Calculated properties

Measurements on Al0.5In0.5P (alloy, F-43m) find a smallest direct gap of 2.61 eV (film, 6e+17 carriers per cm³, p-type cladding layer in laser structure, photoreflectance).
Task: estimate the HSE06@PBE result for the (010) surface of InAlP2 (Pmc21) (6.9 Å film) (remark: doubtful: the step to a band edge, which was taken from another method's bands, may not hold here).
Answer: calculated band gap E<sub>g</sub> 2.3 eV

Task: estimate the BLYP result for a thin film exposing the (110) face of aluminum arsenide (AlAs) (t ≈ 8 Å, outermost As atoms replaced with P).
Answer: calculated band gap E<sub>g</sub> 1.4 eV

Task: estimate the PBE+D3(BJ) result for HfPtS4 (C2/m).
Answer: calculated band gap E<sub>g</sub> 0.4 eV

Task: estimate the PBE0@PBE result for a (11-20)-oriented surface of Tl<sub>3</sub>Cl<sub>2</sub>I (P-6m2) (d<sub>slab</sub> = 6.9 Å).
Answer: calculated band gap E<sub>g</sub> 4.0 eV

As measured, bulk SiO2 (phase not stated) has a band gap of 9.0 eV (300 K).
Q: What does HSE06@PBE give for a (110)-oriented surface of orthorhombic tridymite (silica) (C222<sub>1</sub>) (d<sub>slab</sub> = 4.4 Å)?
A: The calculated band gap E<sub>g</sub> is 7.2 eV.

Task: estimate the r²SCAN+rVV10 result for an ultrathin sheet of GeSb<sub>2</sub>STe<sub>3</sub> (R3m) (1 layer thick).
Answer: calculated band gap E<sub>g</sub> 0.4 eV

Q: What does PBEsol give for a (010)-oriented surface of AgBiS (Pnma) (d<sub>slab</sub> = 8.8 Å)?
A: The calculated band gap E<sub>g</sub> is 0.0 eV.

Experimentally, Bi2S3 (Pnma) has a band gap of 1.3 eV (direct).
Task: estimate the rev-vdW-DF2 result for bismuth sulfide (Bi<sub>2</sub>S<sub>3</sub>) (R-3m).
Answer: calculated band gap E<sub>g</sub> 0.6 eV

Task: estimate the PBEsol result for ordered SnPb<sub>3</sub>Se<sub>2.5</sub>Te<sub>1.5</sub> (Pm).
Answer: calculated band gap E<sub>g</sub> 0.0 eV

Q: What does revPBE give for the (110) surface of NaLiCl2 (P4/mmm) (13.4 Å film)?
A: The calculated band gap E<sub>g</sub> is 5.6 eV.

Task: estimate the HSE06 result for GST124 (GeSb<sub>2</sub>Te<sub>4</sub>) (R3m).
Answer: calculated band gap E<sub>g</sub> 0.4 eV

Task: estimate the r²SCAN result for the (010) surface of NiCuAl2 (Cm) (4.4 Å film).
Answer: calculated band gap E<sub>g</sub> 0.0 eV

Task: estimate the PBE+D3(BJ) result for a (010)-oriented surface of ordered AlP<sub>0.5</sub>As<sub>0.25</sub>Sb<sub>0.25</sub> (Cm) (d<sub>slab</sub> = 6.1 Å).
Answer: calculated band gap E<sub>g</sub> 0.2 eV

Q: What does PBE+D3 give for In5GaSb2As4 (Pm)?
A: The calculated band gap E<sub>g</sub> is 0.0 eV.

Task: estimate the PBE result for a (010)-oriented surface of zirconium diphosphide (ZrP<sub>2</sub>) (Pnma) (d<sub>slab</sub> = 3.5 Å).
Answer: calculated band gap E<sub>g</sub> 0.0 eV

Task: estimate the HSE06 result for AlBP2 (P-4m2).
Answer: calculated band gap E<sub>g</sub> 1.4 eV

Task: estimate the PBEsol result for TaSn3Se8 (P2/m).
Answer: calculated band gap E<sub>g</sub> 0.0 eV

Task: estimate the r²SCAN+D3(BJ) result for InGaSSe (R3m).
Answer: calculated band gap E<sub>g</sub> 1.2 eV

Q: What does PBEsol give for LiCu (P4/mmm)?
A: The calculated band gap E<sub>g</sub> is 0.0 eV.

Experiment gives SnS (Pnma) a band gap of 1.09 eV (orthorhombic, 300 K).
Q: What does HSE06@PBE give for alpha-tin monosulfide (Pnma) (remark: doubtful: the k-points may have missed a band edge, or a crossing of bands)?
A: The calculated band gap E<sub>g</sub> is 1.3 eV.

Task: estimate the r²SCAN result for the (0001) surface of Pb3Sn (P63/mmc) (5.6 Å film).
Answer: calculated band gap E<sub>g</sub> 0.0 eV

Experiment gives bulk InS (β, orthorhombic, Pnnm) a band gap of 2.07 eV (indirect).
Q: What does LDA give for a sheet of InS (C2/m) (3 layers)?
A: The calculated band gap E<sub>g</sub> is 1.6 eV.

Q: What does RPBE+D3 give for an ultrathin sheet of BiSbTe<sub>3</sub> (P2<sub>1</sub>/m) (1 layer thick)?
A: The calculated band gap E<sub>g</sub> is 0.9 eV.

Q: What does HSE06@PBE give for the (110) surface of SnGeO4 (I41md) (4.7 Å film)?
A: The calculated band gap E<sub>g</sub> is 3.5 eV.

In the lab, bulk Cd0.5Zn0.5Se (alloy, F-43m) shows a band gap of 2.1 eV (experimental value quoted from Adachi's 2009 compilation).
Q: What does PBEsol give for a (11-20)-oriented surface of ordered Cd<sub>0.5</sub>Zn<sub>0.5</sub>Se (P3m1) (d<sub>slab</sub> = 6.2 Å)?
A: The calculated band gap E<sub>g</sub> is 1.9 eV.

Experiment gives bulk MgTi2O5 (Cmcm) a band gap of 3.6 eV (298 K).
Task: estimate the PBEsol result for the (001) surface of karrooite (MgTi2O5) (Cmcm) (15.2 Å film).
Answer: calculated band gap E<sub>g</sub> 2.1 eV

As measured, In2Ge2O7 (C2/m) has a band gap of 4.43 eV.
Q: What does HSE06@PBE give for thortveitite-type indium germanate?
A: The calculated band gap E<sub>g</sub> is 3.4 eV.

Q: What does LDA give for VCo<sub>2</sub>Ni (R-3m)?
A: The calculated band gap E<sub>g</sub> is 0.0 eV.

Task: estimate the LDA result for a (001)-oriented surface of rutile osmium dioxide (d<sub>slab</sub> = 6.4 Å).
Answer: calculated band gap E<sub>g</sub> 0.0 eV

Q: What does HSE03 give for Ba2HfZrO6 (P4/mmm)?
A: The calculated band gap E<sub>g</sub> is 4.5 eV.

Task: estimate the HSE06 result for an ultrathin sheet of TlGaSeTe (P3m1) (2-layer).
Answer: calculated band gap E<sub>g</sub> 1.3 eV

Q: What does HSE06 give for a (100)-oriented surface of OsRuAl<sub>4</sub> (C2/m) (d<sub>slab</sub> = 12.5 Å)?
A: The calculated band gap E<sub>g</sub> is 0.0 eV.